{"compound": "In₃AlS₆", "space_group": "Cm", "method": "r2SCAN+D3(BJ)", "remark": "without LO-TO splitting", "highest zone-center phonon frequency [cm⁻¹]": 545}
{"compound": "Ag₂Zn₃Al₃", "space_group": "R32", "method": "PET-OMAD-S (machine-learned potential)", "volume [Å³ per atom]": 15.6}
{"compound": "Cu₂HgGeS₂Te₂", "space_group": "Fmm2", "method": "WC", "remark": "doubtful: it includes the strain energy of another functional's geometry", "formation energy [eV per atom]": -0.17}
{"compound": "Al3PAsSb", "space_group": "C222", "system": "-3% uniaxial strain along [010]", "method": "PET-OMat-S (machine-learned potential)", "mean lattice thermal conductivity at 300 K [W/(m K)]": 20.62, "mean lattice thermal conductivity at 300 K with a single isotope of each element [W/(m K)]": 20.88}
{"compound": "Mn₂FeGe", "space_group": "P4/mmm", "method": "vdW-DF-cx", "net magnetic moment [μB per atom]": 1.45}
{"compound": "antiperovskite Ca₃SnO", "space_group": "Pm3̄m", "system": "(111) in-plane biaxial strain of +0.75%", "method": "HSE06 hybrid DFT", "volume [Å³ per atom]": 22.8, "measured": "unstrained Ca3SnO (Pm-3m): volume = 22.59 Å³/atom (diffraction)"}
{"compound": "K₂Na₂HfTe₄", "space_group": "C222", "method": "HSE06 hybrid DFT", "remark": "doubtful", "mean electron effective mass [electron masses]": 0.88}
{"compound": "B19 VPt", "method": "HSE06 hybrid DFT", "formation energy [eV per atom]": -0.61}
{"compound": "NaCdIrH₆", "space_group": "F4̄3m", "system": "at p = 7.5 GPa", "method": "DFT-LDA", "remark": "without LO-TO splitting", "highest zone-center phonon frequency [cm⁻¹]": 2133}
{"compound": "Ba2AlIn3O8", "space_group": "P3", "method": "PBEsol+D3(BJ)", "remark": "doubtful: the cell and its end members may not have kept one structure", "energy of mixing from BaAl2O4 and BaIn2O4 in the P6322 structure [meV/atom]": 15.28}
{"compound": "CoMoF₆", "space_group": "R3̄", "method": "DFT (PBEsol)", "remark": "not the ground state", "density [g/cm³]": 4.045, "mean distance to the nearest neighbour [Å]": 1.955, "mean distance from the Mo site to its 6 nearest neighbours [Å]": 1.947}
{"compound": "Ta2Nb2VN5", "space_group": "P-6m2", "method": "HSE06 hybrid DFT", "calculated band gap [eV]": 0.00}
{"compound": "cubic perovskite BaNbO₃", "method": "SevenNet-0 (machine-learned potential)", "remark": "without LO-TO splitting", "highest zone-center phonon frequency [cm⁻¹]": 455}
{"compound": "Ni₂AlGa", "space_group": "P4/mmm", "method": "r2SCAN meta-GGA", "volume [Å³ per atom]": 11.8}
{"compound": "Mg₂Pd₃Sb", "space_group": "C2/m", "method": "SOGGA11", "calculated band gap [eV]": 0.00}
{"compound": "CuAl₃", "space_group": "Pm3̄n", "method": "rVV10", "volume [Å³ per atom]": 15.4}
{"compound": "TiIr", "space_group": "Pmma", "method": "DFT (PBEsol)", "remark": "without LO-TO splitting", "highest zone-center phonon frequency [cm⁻¹]": 267}
{"compound": "RhNiCd₂", "space_group": "P4/mmm", "method": "HSE06 hybrid DFT", "elastic constant C13 [GPa]": 115.5, "elastic constant C33 [GPa]": 173.5, "elastic constant C44 [GPa]": 87.11, "Poisson's ratio (Hill average)": 0.317, "longitudinal speed of sound in a polycrystal [km/s]": 4.520, "transverse speed of sound in a polycrystal [km/s]": 2.341}
{"compound": "Mo₃Rh", "space_group": "Pm3̄n", "method": "DFT (PBEsol)", "Poisson's ratio (Hill average)": 0.335, "longitudinal speed of sound in a polycrystal [km/s]": 6.262, "transverse speed of sound in a polycrystal [km/s]": 3.118, "elastic Debye temperature [K]": 422.8}
{"compound": "SnSi3O8", "space_group": "P-4", "method": "HSE06 hybrid DFT", "mean electron effective mass [electron masses]": 0.73}
{"compound": "CrVO4-type indium phosphate", "method": "PET-OMAD-S (machine-learned potential)", "bulk modulus [GPa]": 91, "measured": "bulk modulus = 97 GPa (powder, synchrotron XRD in a diamond anvil cell)"}
{"compound": "KRbAg₂ZrTe₄", "space_group": "P2", "method": "HSE06 hybrid DFT", "mean distance from the Ag site to its 4 nearest neighbours [Å]": 2.837}
{"compound": "Ca₂CN₂O", "space_group": "R3̄m", "method": "DFT (PBEsol)", "bulk modulus [GPa]": 91}
{"compound": "Al2In2NP3", "space_group": "Cm", "method": "WC", "calculated band gap [eV]": 0.00}